We ran r2SCAN on B5P3AsSb (R3m) (remark: doubtful: the gap is so narrow that the bands may be inverted) and found that its hole mass (harmonic mean over directions) is 0.293 m_e.

When B2 IrAl is calculated with PBE, the density is 13.26 g/cm³, the mean distance to the nearest neighbour is 2.612 Å, the lattice constant a is 3.016 Å and the mean distance from the Ir site to its 8 nearest neighbours is 2.612 Å. Experimentally, it has a density of 13.709 g/cm³ (X-ray) and a = 2.983 Å (CsCl type).

When monoclinic PbMgZnN₂ (#13) is calculated with PBE, the volume is 14.6 Å³ per atom.

When trigonal Li₂ClBr (#156) ((0001) plane strained biaxially by +2%, remaining dimensions unchanged) is calculated with revPBE+D3(BJ), the lowest optical phonon at the zone centre (negative if imaginary) is 59.75 cm⁻¹ and the mean electronic relative permittivity is 2.606.

We ran PBEsol on tetragonal Cu₂ZnSnS₄ (#82) ([001] axis strained uniaxially by -0.75%) and found that its lattice constant a is 5.392 Å, its lattice constant c is 10.68 Å, its density is 4.700 g/cm³, its mean distance to the nearest neighbour is 2.301 Å, its shortest distance from Cu to its first shell of neighbours is 2.273 Å and its longest distance from Cu to its first shell of neighbours is 2.275 Å. Experimentally, unstrained Cu2ZnSnS4 (kesterite, I-4) has a = 5.424, c = 10.861 Å. Experimentally, unstrained Cu2ZnSnS4 (tetragonal, I-4) has a density of 4.49 g/cm³ (directly measured density).

When tetragonal SrO₂ (#139) is calculated with LDA, the calculated band gap is 2.58 eV.

When monoclinic W₃MoSe₄Te₄ (#6) ([100] axis strained uniaxially by +2.4%) is calculated with rev-vdW-DF2, the lattice constant a is 6.043 Å, the lattice constant b is 3.406 Å, the lattice constant c is 13.73 Å, the density is 8.668 g/cm³, the mean distance to the nearest neighbour is 2.613 Å and the shortest distance from Se to its first shell of neighbours is 2.554 Å.

When Pt5TlPb (P4/mmm) is calculated with vdW-DF-cx, the volume is 18.5 Å³ per atom.

We ran PBE on tetragonal ZrOS (#115) (remark: doubtful: it relaxed to a cell whose proportions differ from the given one's by over 8%) and found that its volume is 21.4 Å³ per atom. In the lab, ZrOS (P213) shows a volume of 15.40 Å³/atom (diffraction).

We ran r2SCAN on tetragonal CdZnS₂ (#115) and found that its volume is 22.2 Å³ per atom.

When monoclinic LaLuSi₂O₇ (#5) (shear strain of +6.75% between the [100] and [010] directions) is calculated with PBEsol, the mean electron mass is 0.51 electron masses.

When trigonal AgBaGaF₆ (#149) is calculated with PBE, the elastic constant C33 is 53.24 GPa and the elastic constant C44 is 22.67 GPa.

We ran HSE03 on tetragonal LiCuBr₂ (#115) and found that its calculated band gap is 3.27 eV.

We ran PBE on hexagonal LiScTa (#194) and found that its density of states within about 0.2 eV of the Fermi level is 1.356 states/eV per atom.

When monoclinic TaVO₄ (#14) is calculated with PBEsol, the energy of formation is -2.69 eV per atom.

We ran HSE06@PBE on rhombohedral AlBN₂ (#160) and found that its calculated smallest direct gap is 5.445 eV.

When cubic TiPtSi (#216) is calculated with r2SCAN, the bulk modulus is 179 GPa.

When trigonal Pb₄CdSnTe₆ (#164) is calculated with r2SCAN+SOC (remark: doubtful: it includes the strain energy of another functional's geometry), the energy of formation is -0.38 eV per atom.

When orthorhombic Ru₇Co (#47) is calculated with LDA, the density of states within about 0.2 eV of the Fermi level is 1.231 states/eV per atom and the largest spin moment on one atom is 0.000 μB.

We ran PBEsol on rock-salt SnSe (#225) ([001] axis strained uniaxially by +0.75%) and found that its density is 6.232 g/cm³, its mean distance to the nearest neighbour is 2.967 Å, its shortest distance from Sn to its first shell of neighbours is 2.967 Å, its longest distance from Sn to its first shell of neighbours is 2.991 Å and its mean transverse strain is -0.052 %. When unstrained SnSe (Pnma) is measured, the density is 6.179 g/cm³.

We ran PBEsol on NaLiS2 (P3m1) (+1.5% biaxial strain in the (0001) plane, other dimensions held) and found that its calculated band gap is 1.15 eV.

We ran MACE-MPA-0 (machine-learned potential) on tetragonal Ti₅CN₄ (#87) and found that its lowest optical phonon at the zone centre (negative if imaginary) is 204.1 cm⁻¹.

We ran PBE+U on orthorhombic Mn₃NiSn₂O₈ (#74) and found that its energy of formation is -1.88 eV per atom.

We ran PET-OMat-S (machine-learned potential) on tetragonal Ba₂ScNbO₆ (#123) ([110] axis strained uniaxially by +3%) and found that its energy relative to the unstrained cell is 8.839 meV/atom and its uniaxial stress, positive in tension is 6.453 GPa.

We ran r2SCAN on Heusler Ru₂TiSn (#225) and found that its shear modulus (Hill average) is 120.3 GPa, its Young's modulus (Hill average) is 307.0 GPa, its elastic constant C11 is 393.3 GPa, its elastic constant C12 is 146.1 GPa and its elastic constant C44 is 118.1 GPa.

We ran optB88-vdW on trigonal LuYO₃ (#156) (remark: doubtful) and found that its mean electron mass is 0.50 electron masses.

We ran LDA on Ag6Cu6Sn3Sb (Pmm2) (-4.5% biaxial strain in the (001) plane, other dimensions held) (remark: doubtful) and found that its density of states within about 0.4 eV of the Fermi level is 0.232 states/eV per atom.

When a sheet of Ga₄SeS₃ (uniaxial ΔL/L0 = -1.6% along the in-plane direction orthogonal to a shortest lattice vector) is calculated with PBEsol, the energy relative to the unstrained cell is 1.973 meV/atom and the uniaxial stress, positive in tension is -1.259 N/m.

We ran PBEsol on trigonal HgZnTe₂ (#156) (remark: doubtful: the gap is so narrow that the bands may be crossed or inverted) and found that its calculated smallest direct gap is 0.048 eV.

We ran PBE on tetragonal ZrCuSi₂ (#129) (-3% (001) biaxial strain) and found that its strain normal to the (001) plane is 3.302 %.

When Sc2InGaO6 (R3) is calculated with MACE-MPA-0 (machine-learned potential), the lowest optical phonon at the zone centre (negative if imaginary) is 143.1 cm⁻¹.

We ran PBEsol on baddeleyite-type TiO₂ (#14) and found that its lattice constant a is 4.780 Å, its lattice constant b is 4.861 Å, its lattice constant c is 5.002 Å, its density is 4.635 g/cm³, its mean distance to the nearest neighbour is 1.909 Å and its β of the conventional cell is 100.1 °. In experiments on it, the density is 4.72 g/cm³ (akaogiite).